Within optB88-vdW, SnAgSc (P-6m2) is found to have a volume of 21 Å³/atom. In experiments on SnAgSc (P-62m), the volume is 20.94 Å³/atom (293 K, diffraction).

Within HISS, LiMgPtSn (F-43m) is found to have a volume of 16 Å³/atom. When LiMgPtSn (F-43m) is measured, the volume is 16.36 Å³/atom (diffraction).

β-MoGe2 (I4/mmm) (-1.6% uniaxial strain along [001]) was studied in OFR2, where its volume equals 15 Å³/atom. Experiment gives unstrained MoGe2 (Pnma) a volume of 15.65 Å³/atom (diffraction).

VNa2KO4 (I-42m) (P = 2.5 GPa) was studied in r2SCAN, where its volume equals 14 Å³/atom.

CsS (P-6m2) was studied in PET-OMAD-S (machine-learned potential), where its volume equals 37 Å³/atom. Experimentally, CsS (Immm) has a volume of 43.97 Å³/atom (diffraction).

Within BEEF-vdW, InSc2N3 (C2/m) is found to have a volume of 12 Å³/atom.

Y3C (Immm) was studied in PET-OMat-S (machine-learned potential), where its volume equals 25 Å³/atom.

PtNiCr2N (P4/mmm) was studied in BEEF-vdW (remark: doubtful), where its volume equals 12 Å³/atom.